DFT results

Cd6STe5 (C222) was studied in PET-OMAD-S (machine-learned potential), where its lowest zone-centre optic mode frequency (negative when imaginary) equals 32.81 cm^-1, its orientation-averaged phonon thermal conductivity at room temperature equals 3.305 W m⁻¹ K⁻¹ and its Tr(κL)/3 at room temperature with zero isotopic mass variance equals 3.340 W m⁻¹ K⁻¹. Within MACE-MPA-0 (machine-learned potential), AlNbO4 (Cmmm) is found to have a cell volume per atom of 10.7 Å³/atom. tetragonal AlNi2Pd (#123) was studied in r2SCAN+rVV10, where its net spin moment equals 0.21 μB/atom. Within PET-OMat-S+D3(BJ) (machine-learned potential), tetragonal CdGeIn2Sb4 (#121) is found to have a VRH shear modulus G of 14.76 GPa, a VRH-averaged elastic modulus E of 39.73 GPa, an elastic modulus C11 of 55.89 GPa, an elastic modulus C12 of 38.17 GPa, an elastic modulus C13 of 36.88 GPa and an elastic modulus C33 of 52.47 GPa. Within PBEsol, tetragonal Cu5SeZn (#123) is found to have an elastic modulus C33 of 176.5 GPa, an elastic modulus C44 of 49.08 GPa, a ν_VRH of 0.344, a longitudinal sound velocity vl (polycrystalline) of 4.696 km s⁻¹, a transverse sound velocity vt of the polycrystalline aggregate of 2.290 km s⁻¹ and a Debye temperature ΘD from the average sound velocity of 322.7 K. Within PBEsol, orthorhombic HfN2Sc2 (#71) is found to have a bulk modulus of 168 GPa. wurtzite beryllia (-2.25% uniaxial strain parallel to [0001]) was studied in r2SCAN, where its cell volume per atom equals 6.8 Å³/atom. As measured, unstrained BeO (P63mc) has a volume of 6.90 Å³/atom (diffraction). Ga3AlN3As (Pm) was studied in r2SCAN-L, where its D(E) averaged from about 0.4 eV below to about 0.4 eV above EF equals 0.052 states/eV per atom. rhombohedral GaMnRu2 (#166) was studied in HSE06, where its net spin moment equals 0.00 μB/atom. Within PET-OMAD-S (machine-learned potential), Ba3Cd3SbAs2H3 (R3) is found to have a formation enthalpy of -0.65 eV atom⁻¹. Within r2SCAN, orthorhombic Cd3MgSeTe3 (#25) (+1% uniaxial strain parallel to [010]) is found to have a cell volume per atom of 33.1 Å³/atom. orthorhombic Al4AsP2Sb (#25) (at 1.5 GPa) was studied in PBEsol (remark: without LO-TO splitting), where its highest-frequency Γ mode without LO–TO splitting equals 411 cm^-1. Within PET-OMAD-S (machine-learned potential), CsKRb2Mg4Sb4 (I4mm) is found to have a formation enthalpy of -0.59 eV atom⁻¹. MnTe (F-43m) was studied in PET-OMat-S (machine-learned potential), where its max. Γ phonon freq. (computed cell) equals 187.8 cm^-1. tetragonal magnesium selenate (#82) (under biaxial strain of +0.75% in the (001) plane) was studied in r2SCAN, where its calculated smallest direct gap equals 5.022 eV. 2H-tin(IV) sulfide (at 4.5 GPa) was studied in rev-vdW-DF2, where its cell volume per atom equals 20.7 Å³/atom. tetragonal Ir4Ni (#87) was studied in PBEsol, where its bulk modulus equals 356 GPa. tetragonal CrV3 (#123) was studied in PET-OMat-S (machine-learned potential) (remark: without LO-TO splitting), where its highest-frequency Γ mode without LO–TO splitting equals 296 cm^-1. Ti6HfAl (P-6m2) (+0.5% biaxial strain in the (0001) plane) was studied in PBEsol, where its lowest zone-centre optic mode frequency (negative when imaginary) equals 89.67 cm^-1. rhombohedral Ba3O8Ta2 (#166) was studied in PBEsol, where its cell volume per atom equals 17.1 Å³/atom. Within PBEsol, monoclinic Br4K2RbTl (#10) (remark: without LO-TO splitting) is found to have a highest-frequency Γ mode without LO–TO splitting of 128 cm^-1. Within vdW-DF-cx, monoclinic HfNi (#11) is found to have a lowest zone-centre optic mode frequency (negative when imaginary) of 93.49 cm^-1. Within GAM, Sn3InO (Pm-3m) (-2% biaxial strain in the (001) plane) is found to have a D(E) averaged from about 0.2 eV below to about 0.2 eV above EF of 0.412 states/eV per atom and an average in-plane normal stress (+ tensile, − compressive) of -2.223 GPa. tetragonal GaInLi2O4 (#82) (at 12 GPa) was studied in r2SCAN (remark: without LO-TO splitting), where its highest-frequency Γ mode without LO–TO splitting equals 705 cm^-1. Within HSEsol, Cs2LiScCl6 (P-3m1) is found to have a calculated band gap of 5.46 eV. Within r2SCAN+SOC, rhombohedral C2W (#166) is found to have a formation enthalpy of 1.23 eV atom⁻¹. Within PBEsol, GeSb (Fm-3m) (remark: doubtful) is found to have an average vF of 14.54 10⁵ m/s. YCo2BSi (I4mm) was studied in r2SCAN+rVV10, where its D(E) averaged from about 0.2 eV below to about 0.2 eV above EF equals 0.399 states/eV per atom. Within r2SCAN, tetragonal aluminium tantalate (#109) is found to have a calculated smallest direct gap of 3.216 eV. trigonal Al2C2HfSc3 (#156) was studied in PBEsol, where its cell volume per atom equals 16.9 Å³/atom. hexagonal CdTi2 (#194) was studied in LDA, where its D(E) averaged from about 0.2 eV below to about 0.2 eV above EF equals 1.713 states/eV per atom and its highest spin magnetic moment among all atomic sites equals 0.000 μ_B. Within HSE06, tetragonal AgCuIn2Te4 (#121) (under biaxial strain of -1% in the (001) plane) is found to have a calculated smallest direct gap of 0.742 eV, a ΔE vs. the undeformed cell of 1.074 meV per atom and an average in-plane normal stress (+ tensile, − compressive) of -0.541 GPa.